Mo5 Ta1 [Cmmm], -1% biaxial strain in the (001) plane
functional: rMS-RPBEl
density of states within about 0.2 eV of the Fermi energy: 0.484 states/eV per atom

Sc2RuNi [P4/mmm]
functional: RPA@r2SCAN
formation energy: -0.58 eV per atom

P2 W1 [Immm]
functional: HSE06
calculated band gap Eg: 0.00 eV
observed: P2 W1 (Cmc21): band gap 0 eV (a metal, no gap)

Ni3 Sb1 [I4/mmm]
functional: LDA
density of states within about 0.4 eV of the Fermi energy: 0.776 states/eV per atom

BeZnSeTe [R3m], +1.5% uniaxial strain along [1-100]
functional: r2SCAN
average Poisson strain: -0.356 %

Ag1 Al1 S1 Te1 [I2₁2₁2₁]
functional: PET-MAD-S 1.6 (machine-learned potential)
lowest optical phonon frequency at Γ (imaginary shown as negative): 12.18 cm-1

Rh1 Te2 Ti6 [P-62m]
functional: WC
density of states within about 0.2 eV of the Fermi energy: 0.881 states/eV per atom

Ni1 V2 [Fmmm], +2% biaxial strain in the (010) plane
functional: MEAM (force field)
remark: doubtful: it relaxed to a cell whose proportions differ from the given one's by over 8%
mean atomic volume: 13.1 Å^3/atom